DFT results

r2SCAN predicts that Sr2Mn3AsP3 (Imm2, #44) has a formation energy of -0.99 eV per atom.
r2SCAN predicts that Li2NiN (P6/mmm) has a size of the spin polarisation at Fermi level of 4 % and a lead of parallel spins over the best other order of 0.0 meV per magnetic atom.
r2SCAN gives K3Na3As2 (Pn-3m, #224) a volume of 26.8 Å³ per atom.
r2SCAN+rVV10 predicts that K3NaPt2As4 (P-1, #2) has a volume of 22.2 Å³ per atom.
r2SCAN gives Rh6Si2B (P-62m, #189) a density of 10.15 g/cm³, an energy above competing phases of 104 meV/atom, a cohesive energy of 5.85 eV/atom and a states at Fermi level of 0.82 per eV per atom.
Measurements on CrSBr (Pmmn) find a density of 4.148 g/cm³ (single crystal, 100 K, X-ray density, single-crystal X-ray diffraction). r2SCAN+rVV10 predicts that CrSBr (chromium thiobromide) (Pmmn, #59) has a density of 4.09 g/cm³, an energy above competing phases of -3 meV/atom and a cohesive energy of 3.84 eV/atom.
r2SCAN+rVV10 predicts that At2ICl (Pm, #6) has a density of 5.90 g/cm³.
Experiment gives Cr3Ge (Pm-3n) a density of 7.28 g/cm³ (cubic). r2SCAN gives Cr3Ge (Pm-3n, #223) a density of 7.43 g/cm³, a cohesive energy of 3.56 eV/atom and a states at Fermi level of 0.61 per eV per atom.
PBE predicts that Na2Mn3Cl8 (R-3m, #166) has a density of 2.56 g/cm³, an energy above competing phases of 4 meV/atom and a cohesive energy of 3.29 eV/atom.
PBE gives CrTiO4 (Cmmm) a magnetic moment of 0.33 μB per atom.
PBE gives SrIn2AsP (P-3m1) a volume of 28.1 Å³ per atom.
r2SCAN+U+rVV10 predicts that TlWCl6 (P42/mmc, #131) has a spin polarisation of a current along its best direction of 0.0 %, a largest altermagnetic splitting of 0.00 eV, a mean altermagnetic splitting of 0.000 eV and a lead of the best altermagnetic order over the best other of -2.5 meV per magnetic atom.
r2SCAN predicts that KLiZrF6 (Immm) has a formation energy of -3.67 eV per atom.
r2SCAN predicts that MnCuSn (P4/nmm, #129) has a magnetic moment of 1.36 μB per atom.
In the lab, YAuSn (P63mc) shows a volume of 22.87 Å³/atom (diffraction). r2SCAN+rVV10 gives YAuSn (P63mc, #186) a volume of 23.2 Å³ per atom.
r2SCAN gives K2Be3Se4 (Ibam, #72) a calculated least direct gap of 3.59 eV.